DFT results

Crystal & Space group & System & Functional & Remark & Result & measured \\
\hline
Ag3Cu4 & I4/mmm & -3% biaxial strain in the (001) plane & EAM (force field) & doubtful: it relaxed to a cell whose proportions differ from the given one's by over 8% & strain-induced change in total energy 8.218 meV atom⁻¹; direction-averaged in-plane stress σip (positive for tension) -3.840 GPa & - \\
NiPt3Si8 & Pm-3m & - & HSE & - & DOS within ~0.4 eV of EF 0.225 states/eV per atom & - \\
SmMn2Ga2 & I4/mmm & - & r²SCAN & not the ground state & DOS within ~0.2 eV of EF 1.495 states/eV per atom; spin polarisation near the Fermi level 50.17 %; max. atomic spin moment ms 5.233 μ_B & - \\
La3Ni4Ga2 & C2/m & +0.8% biaxial strain in the (100) plane & GGA-PBEsol & - & V/N 19.0 Å³/atom & unstrained La3Ni4Ga2 (C2/m): volume 19.89 Å³/atom (diffraction) \\
CCl3F3Si & C2/m & under 3 GPa pressure & r²SCAN+D3(BJ) & - & me* 1.58 m₀ & - \\
Y2PdMn3In4 & P-4m2 & - & r²SCAN & - & DOS within ~0.2 eV of EF 0.534 states/eV per atom; spin polarisation near the Fermi level -4.58 %; max. atomic spin moment ms 4.317 μ_B & - \\
CrV2WN4 & P-6m2 & - & DFT-LDA & - & DOS within ~0.2 eV of EF 0.521 states/eV per atom & - \\
KNaCu2TeSe & P-3m1 & strained +5.4% in shear between [11-20] and [1-100] & r²SCAN & - & strain-induced change in total energy 7.188 meV atom⁻¹; shear stress τ 1.751 GPa & - \\
Ta2TiGe3C6 & P3m1 & - & MACE-MPA-0 (machine-learned potential) & - & formation energy 0.17 eV/atom & - \\
TiSnO4 & I-4m2 & - & MS0 & - & calculated minimum direct band gap 3.273 eV & - \\
Pt6ZnSb & P4/mmm & - & TM & - & DOS within ~0.2 eV of EF 0.541 states/eV per atom & - \\
CaSeO3 & P2_1/c & - & r²SCAN & doubtful & directionally averaged hole effective mass (harmonic mean) 3.646 m₀ & - \\